Simulation summary

trigonal Ta3VW2C3 [P3m1] was studied in DFT-PBEsol, where its elastic stiffness c33 equals 516.8 GPa, its elastic stiffness c44 equals 136.8 GPa, its VRH Poisson's ratio equals 0.268, its longitudinal sound velocity vl (polycrystalline) equals 5.797 km s⁻¹, its vt (polycrystal) equals 3.264 km s⁻¹ and its Debye temperature from elastic constants equals 463.5 K.

When unstrained Mg3Sb2 (P-3m1) is measured, the thermal conductivity is 2.08 W/(m K) (295 K). anti-La2O3-type Mg3Sb2 (under uniaxial strain of +1% in the [0001] direction) was studied in DFT-PBEsol (remark: doubtful), where its lattice thermal conductivity parallel to c (300 K) equals 1.854 W/(m·K).

CsRbCd2P2 [P-3m1] was studied in r2SCAN0, where its calculated band gap Eg equals 1.87 eV.

chalcopyrite CuAlSe2 [I-42d] (under uniaxial strain of +0.75% in the [110] direction) was studied in DFT-r2SCAN, where its lowest ω_opt(Γ) (< 0 if imaginary) equals 64.20 1/cm.